DFT results

* AgLiO₆Ta₂ [#155], +1.5% biaxial strain in the (0001) plane: PBEsol V/N 11.6 Å³ per atom
* cubic K2SiF6 [Fm-3m], -1.6% uniaxial strain along [001]: PBE+D3 V/N 14.9 Å³ per atom; vs expt.: unstrained K2SiF6 (Fm-3m): volume 14.99 Å³/atom (diffraction)
* GePd₆Si₂ [#174], +3% biaxial strain in the (0001) plane: PBEsol V/N 14.5 Å³ per atom
* HgSeSnTe [#46], at 3 GPa: PBE V/N 26.5 Å³ per atom
* CrNa₂O₄ [#63]: PET-OMAD-S (machine-learned potential) V/N 13.8 Å³ per atom; vs expt.: volume 13.84 Å³/atom (diffraction)
* Pb₃SSeTe [#156]: LDA V/N 28.6 Å³ per atom
* C₅Ta₃Ti₂ [#12], +1.5% uniaxial strain along [010]: PBEsol V/N 10.7 Å³ per atom
* MnP-type NiSi: LDA V/N 11.5 Å³ per atom; vs expt.: volume 12.15 Å³/atom (diffraction)
* CoMn [#221], +1.5% biaxial strain in the (111) plane: SCAN V/N 11.7 Å³ per atom
* AlGa₃O₆ [#8], -1% biaxial strain in the (010) plane: PBEsol V/N 10.1 Å³ per atom
* Cd₃O₈Sn₅ [#44]: PBE+D3(BJ) V/N 17.2 Å³ per atom
* delta′-NTi₂, +3% biaxial strain in the (001) plane: PET-OMAD-S (machine-learned potential) V/N 12.7 Å³ per atom; vs expt.: unstrained NTi2 (I41/amd): volume 12.58 Å³/atom (diffraction)
* MgZn3O4 [I-42m], -0.75% biaxial strain in the (100) plane: rigid-ion Morse (force field) V/N 11.7 Å³ per atom
* Mg4GeSiO8 [F-43m]: MACE-MPA-0+D3(BJ) (machine-learned potential) V/N 9.9 Å³ per atom
* CoRu [#156]: PET-OMat-S (machine-learned potential) V/N 12.4 Å³ per atom
* rutile HfO₂ [#136], -0.8% biaxial strain in the (001) plane: CHGNet 0.3.0 (machine-learned potential) V/N 12.6 Å³ per atom; vs expt.: unstrained HfO2 (P21/c): volume 11.53 Å³/atom (diffraction)
* ZrSi [Cmcm]: MACE-MPA-0 (machine-learned potential) (remark: doubtful: it relaxed to a cell whose proportions differ from the given one's by over 8%) V/N 20.1 Å³ per atom; vs expt.: volume 17.49 Å³/atom (diffraction)
* IrNiPt₂Si₄ [#6]: PET-OMat-S (machine-learned potential) V/N 14.4 Å³ per atom
* AuCuIn₄Sn₄ [#5], +1.5% biaxial strain in the (001) plane: PBEsol V/N 24.0 Å³ per atom
* Co₃FeMnPd₃ [#99], +0.8% biaxial strain in the (001) plane: PBE V/N 13.3 Å³ per atom
* HfN₅Zr₄ [#87], +1.2% biaxial strain in the (100) plane: MACE-MPA-0 (machine-learned potential) V/N 12.3 Å³ per atom
* NiO₂ [#194]: vdW-DF2 V/N 11.5 Å³ per atom
* MnSb₂Sr [#119], at 8 GPa: r2SCAN V/N 24.6 Å³ per atom
* SnZn [#61]: LDA V/N 22.0 Å³ per atom
* O₉Pb₂V₃ [#9]: PBE+U V/N 14.4 Å³ per atom; vs expt.: O9Pb2V3 (P1): volume 13.55 Å³/atom (293 K, diffraction)
* InS [Pnma]: PET-OMAD-S (machine-learned potential) V/N 22.9 Å³ per atom; vs expt.: volume 23.28 Å³/atom (diffraction)
* HfO₈Si₂Zr [#119], +3% biaxial strain in the (001) plane: optB88-vdW V/N 11.4 Å³ per atom
* HfO₈Ti₂Zr [#47], -1% biaxial strain in the (001) plane: PBE V/N 11.7 Å³ per atom
* Si₄TiZr₃ [#6], -2% uniaxial strain along [010]: PBEsol V/N 16.5 Å³ per atom
* alpha-N₄Si₃ [#159], at 6 GPa: PBE V/N 10.5 Å³ per atom; vs expt.: N4Si3 (P31c) at ambient pressure: volume 10.49 Å³/atom (diffraction)
* CrN₂W [#187], -1% biaxial strain in the (0001) plane: PBEsol V/N 9.0 Å³ per atom
* Sn [#221]: PBE V/N 30.2 Å³ per atom; vs expt.: Sn (I41/amd): volume 27.06 Å³/atom (298 K, diffraction)